Computed values

tetragonal La2ScAlO6 (lanthanum scandium aluminum oxide) (P4/mmm) was studied in PBE, where its heat of formation equals -3.28 eV/atom.
trigonal Ga3NPAs (P3m1) was studied in LDA, where its density of states within about 0.2 eV of the Fermi energy equals 0.084 states/eV per atom.
PbCaF4 (R-3m) was studied in PBE+D3(BJ), where its conduction-band effective mass equals 0.59 mₑ.
Within HSE06, rhombohedral RuFe3Si4 (ruthenium iron silicide) (R3) ((0001) in-plane biaxial strain of +0.5%) (remark: doubtful: the step to a band edge, which was taken from another method's bands, may not hold here) is found to have a computed minimum direct energy gap of 1.276 eV.
trigonal NbSiC2 (P3m1) was studied in PBEsol, where its heat of formation equals 0.03 eV/atom.
Within PET-OMat-S (machine-learned potential), monoclinic Zr4Mo5Fe3 intermetallic (C2/m) (+1% strain applied along the [010] axis) is found to have a V/N of 16.7 Å3/atom.
Within PBE, tetragonal LaAlGe (lanthanum aluminum germanide) (I41md) is found to have a unit cell dimension a of 4.372 Å, a c-axis lattice parameter of 14.86 Å, a ρ of 5.579 g cm⁻³ and an average nearest-neighbour interatomic distance of 2.753 Å. Experimentally, it has a = 4.334, c = 14.81 Å (LaPtSi-type tetragonal, single crystal, 250 K, single-crystal x-ray diffraction).
tetragonal Ca2ScVO6 (calcium scandium vanadium oxide) (I4/m) ((001) in-plane biaxial strain of +1%) was studied in PBE, where its strain-induced change in total energy equals 1.770 meV atom⁻¹ and its average in-plane stress (tensile positive) equals 2.513 GPa.
Within PBE0, orthorhombic SrPbTi2O6 (strontium lead titanium oxide) (Pmm2) is found to have a computed minimum direct energy gap of 5.001 eV.
monoclinic AuInCl4 (gold indium chloride) (C2/m) was studied in LDA (remark: doubtful), where its directional harmonic mean hole mass ⟨1/m_h*⟩⁻¹ equals 3.500 mₑ.
Within HSE06@PBE, rhombohedral Pb2ZrSnO6 (lead zirconium tin oxide) (R3m) is found to have a computed band gap of 4.46 eV.
Within PET-MAD-S 1.6+D3(BJ) (machine-learned potential), a 2D form of Sb2OSe2 is found to have a mean in-plane stiffness (2D Young's modulus) of 164.3 N/m.
trigonal ordered CdS0.25Se0.75 (P3m1) was studied in Stillinger-Weber (force field) (remark: without LO-TO splitting), where its ω_max(Γ) equals 359 cm-1.
tetragonal Fe2Ni2N (iron nickel nitride) (P4/mmm) (under biaxial strain of +2.4% in the (001) plane, other dimensions fixed) was studied in PBE, where its average nearest-neighbour interatomic distance equals 2.069 Å, its shortest Fe–neighbor distance in the first coordination shell equals 1.900 Å and its longest center-to-vertex distance in the Fe coordination polyhedron equals 2.718 Å.
tetragonal V9Ru2Ni2Ge (vanadium ruthenium nickel germanide) (I4/mcm) was studied in PBE, where its unit cell dimension a equals 12.47 Å and its c-axis lattice parameter equals 4.801 Å.
trigonal MgPbZnS3 (magnesium lead zinc sulfide) (P3m1) was studied in PW91, where its directional harmonic mean hole mass ⟨1/m_h*⟩⁻¹ equals 0.401 mₑ.
tetragonal ZrHfSi2O8 (I-4m2) ((001) in-plane biaxial strain of +1.5%) was studied in optB88-vdW, where its strain-induced change in total energy equals 5.691 meV atom⁻¹ and its average in-plane stress (tensile positive) equals 5.380 GPa.
orthorhombic ordered Sn0.1Ge0.9 (Imm2) was studied in PET-MAD-S 1.6 (machine-learned potential), where its lowest optical phonon frequency at Γ (imaginary shown as negative) equals 54.65 cm-1.
trigonal NaSbTe2 (P3m1) was studied in LAK (remark: doubtful), where its directional harmonic mean hole mass ⟨1/m_h*⟩⁻¹ equals 0.124 mₑ.
Within PBE, Pb4Zn2SeTe5 (Pm) (-1.6% biaxial strain in the (010) plane) is found to have a V/N of 33.8 Å3/atom.
rock-salt SnSb (Fm-3m) (-1% uniaxial strain along [001]) was studied in LDA, where its V/N equals 27.3 Å3/atom. In the lab, unstrained SnSb (Fm-3m) shows a volume of 28.79 Å³/atom (diffraction).
hexagonal cadmium(II) telluride was studied in r²SCAN (remark: without LO-TO splitting), where its ω_max(Γ) equals 143 cm-1. In the lab, CdTe (F-43m) shows a highest zone-centre phonon of 141 cm⁻¹ (Raman scattering).
Within PBE, orthorhombic Cs4InVP4 (cesium indium vanadium phosphide) (I222) is found to have a heat of formation of -0.44 eV/atom.
Within HSE06@PBE, xenotime YPO4 (I41/amd) (on the lattice of LuPO4) is found to have a computed band gap of 8.24 eV. Experiment gives unstrained YPO4 (I41/amd) an optical gap of 8.55 eV (powder, 7 K, exciton peak in VUV luminescence excitation spectrum).
Within SevenNet-0 (machine-learned potential), a sheet of SnTe2 (remark: without LO-TO splitting) is found to have an ω_max(Γ) of 133 cm-1.
Within vdW-DF-C09, hexagonal ordered InSe0.5S0.5 (P-6m2) is found to have a bulk modulus of 35 GPa.
h-BN (P63/mmc) (+2.4% biaxial strain in the (0001) plane, other dimensions held) was studied in rev-vdW-DF2, where its average nearest-neighbour interatomic distance equals 1.484 Å, its shortest B–neighbor distance in the first coordination shell equals 1.484 Å and its longest center-to-vertex distance in the B coordination polyhedron equals 1.484 Å.
Within PBE, tetragonal ordered W0.75Mo0.25O3 (P4) ((001) in-plane biaxial strain of -0.5%) is found to have a computed minimum direct energy gap of 0.675 eV.
Within PBEsol, triclinic SrH4As2O8 (P-1) is found to have a conduction-band effective mass of 0.52 mₑ.
tetragonal Zr2Rh intermetallic (I4/mcm) ((001) in-plane biaxial strain of -0.75%) was studied in PBEsol, where its computed band gap equals 0.00 eV. When unstrained Zr2Rh (I4/mcm) is measured, the band gap is 0 eV (a metal, no gap).
Within GW (G0W0@PBEsol), orthorhombic CaCl2 (Pnnm) is found to have a computed minimum direct energy gap of 8.432 eV. Experiment gives CaCl2 (Pnnm) a band gap of 10.5 eV (single crystal, XPS and quantum yield).
Within PBE, monoclinic Fe2BSb (P21) is found to have a total magnetic moment per atom of 0.91 μ_B/atom.